Benchmark for α-B6O

Lattice constant c
- calculated, BLYP: 12.39 Å
- calculated, PBE0: 12.26 Å
- calculated, RPBE: 12.41 Å
- calculated, DFT-PBEsol: 12.26 Å
- calculated, DFT-r2SCAN: 12.28 Å
- calculated, vdW-DF-cx: 12.31 Å
- calculated, DFT-PBE: 12.32 Å
- calculated, DFT (LDA): 12.15 Å
- calculated, HSEsol: 12.22 Å
- calculated, revPBE+D3: 12.19 Å
- calculated, DFT-HSE06: 12.26 Å
- calculated, LAK: 12.33 Å
- calculated, r²SCAN+D4: 12.24 Å
- calculated, PBE+D3: 12.22 Å
- experiment: 12.32 Å (rhombohedral, alpha-boron related, hexagonal setting, powder X-ray diffraction)
- experiment: 12.319 Å (diffraction)
- experiment: 12.325 Å

Volume
- calculated, PBE0: 7.26 Å³/atom
- calculated, PET-OMat-S+D3(BJ) (machine-learned potential): 7.251 Å³/atom
- calculated, PBE+D3: 7.25 Å³/atom
- calculated, vdW-DF3-opt2: 7.31 Å³/atom
- calculated, DFT-PBEsol: 7.289 Å³/atom
- calculated, DFT (LDA): 7.1 Å³/atom
- calculated, HSE06+D3: 7.14 Å³/atom
- calculated, rev-vdW-DF2: 7.34 Å³/atom
- calculated, r²SCAN0: 7.22 Å³/atom
- calculated, MS2: 7.26 Å³/atom
- calculated, DFT-HSE06: 7.26 Å³/atom
- calculated, RPBE: 7.52 Å³/atom
- calculated, DFT-PBE: 7.38 Å³/atom
- calculated, r²SCAN+D3: 7.25 Å³/atom
- experiment: 7.34 Å³/atom (diffraction)
- experiment: 7.37 Å³/atom (diffraction)

Bulk modulus
- calculated, DFT-HSE06: 241 GPa
- calculated, optB88-vdW: 227 GPa
- calculated, r²SCAN+D3: 240 GPa
- calculated, DFT-PBEsol: 233 GPa
- calculated, DFT (LDA): 244 GPa
- calculated, DFT-PBE: 227 GPa
- calculated, PBE0: 242 GPa
- calculated, DFT-r2SCAN: 237 GPa
- calculated, HSE06+D3: 247 GPa
- calculated, SCAN: 241 GPa
- calculated, BEEF-vdW: 226 GPa
- calculated, vdW-DF-cx: 227 GPa
- calculated, RPBE: 219 GPa
- calculated, HSEsol: 245 GPa
- experiment: 181 GPa
- experiment: 230 GPa (polycrystal)
- experiment: 221 GPa (ceramic, 298 K, with <1% B2O3, extrapolated to zero porosity)